Simulation summary

monoclinic InGaO3, pressure: 2.5 GPa by PET-OMat-S+D3(BJ) (machine-learned potential) → volume 12 Å³/atom [observed: InGaO3 (P63/mmc) at ambient pressure: volume = 11.42 Å³/atom (diffraction)]
Ge1 N2 Sn1 (R-3m), pressure: 7.5 GPa by r2SCAN meta-GGA → volume 12 Å³/atom
Cd2 Se1 Te1 (P-4m2), under biaxial strain of -3% in the (001) plane by DFT (PBE) → volume 32 Å³/atom
Ge2C3 (R3m), -3% biaxial strain in the (0001) plane by GFN1-xTB (tight binding) → volume 11 Å³/atom
Ba2 O5 Sr1 V1 (I4/mcm) by PBE+U → volume 17 Å³/atom
S1 Se1 Zn2 (P-4m2) by AM05 → volume 21 Å³/atom
KBiZr2O6 (Fm-3m) by r2SCAN meta-GGA → volume 14 Å³/atom
O6 Si1 Sn1 Zn2 (R3), under biaxial strain of +3% in the (11-20) plane by DFT (PBEsol) → volume 10 Å³/atom
Hg6S2SeTe3 (Cm) by DFT-LDA → volume 30 Å³/atom
Ni1 Rh2 (Immm) by DFT (PBEsol) → volume 13 Å³/atom
ε-FeSi (P213), -3% uniaxial strain along [111] by DFT (PBEsol) → volume 11 Å³/atom
AlNbO4 (P21/c) by DFT (PBEsol) → volume 9 Å³/atom
Nb (Fm-3m) by revPBE → volume 19 Å³/atom [observed: Nb (Im-3m): volume = 17.98 Å³/atom (diffraction)]
N5 Sc4 Y1 (R-3m), under biaxial strain of -4.5% in the (0001) plane by DFT (PBEsol) → volume 11 Å³/atom
Al6 Co1 Ir5 (Cmmm), +2% [100] uniaxial strain by PET-OMat-S (machine-learned potential) → volume 14 Å³/atom
NiAg2Cu4 (I4mm), at 4 GPa by PET-OMat-S (machine-learned potential) → volume 13 Å³/atom
Ge1 Si6 Sn1 (P-42m) by PET-OMat-S (machine-learned potential) → volume 22 Å³/atom
Ge1 Te1 (P63/mmc) by r2SCAN meta-GGA → volume 27 Å³/atom [observed: Ge1 Te1 (Fm-3m): volume = 27.16 Å³/atom (diffraction)]
Co4 Ni1 Si10 (R-3m), under biaxial strain of +1.6% in the (10-10) plane by GFN1-xTB (tight binding) → volume 14 Å³/atom
Hg1 Mg3 Te4 (R3m) by DFT (PBEsol) → volume 34 Å³/atom
Mo4 N6 W1 Zr1 (P3m1), +1.5% [1-100] uniaxial strain by r2SCAN meta-GGA → volume 10 Å³/atom
Al1 As1 Ga1 Sb1 (Pmm2), under biaxial strain of -1% in the (001) plane by SevenNet-0+D3(BJ) (machine-learned potential) → volume 25 Å³/atom
C5 Pb1 Si4 (I-4) by SevenNet-l3i5 (machine-learned potential) → volume 12 Å³/atom
Al2 Ni1 Pt1 (P21), under biaxial strain of +1.6% in the (010) plane by MACE-MPA-0 (machine-learned potential) → volume 14 Å³/atom
O8 Si1 Sn3 (R-3) by MACE-MPA-0 (machine-learned potential) → volume 10 Å³/atom
O4 Ta1 Y1 (P-4m2), pressure: 9 GPa by RPBE → volume 11 Å³/atom [observed: O4 Ta1 Y1 (P2/c) at ambient pressure: volume = 12.21 Å³/atom (diffraction)]
GaBAsSb (P3m1) by DFT (PBEsol) → volume 19 Å³/atom
PtCu2Al3 (P4/mmm) by MACE-MPA-0 (machine-learned potential) → volume 14 Å³/atom
PbSi3C3Sn (P3m1), -0.8% biaxial strain in the (0001) plane by rev-vdW-DF2 → volume 15 Å³/atom
Ge2 Hf1 Si1 (P3m1) by PET-OMat-S (machine-learned potential) → volume 25 Å³/atom
ZrOHCl (Pmm2) by BLYP → volume 15 Å³/atom
tetragonal MoB, under biaxial strain of -1.6% in the (001) plane by PET-OMAD-S (machine-learned potential) → volume 10 Å³/atom [observed: unstrained MoB (I41/amd): volume = 10.23 Å³/atom (diffraction)]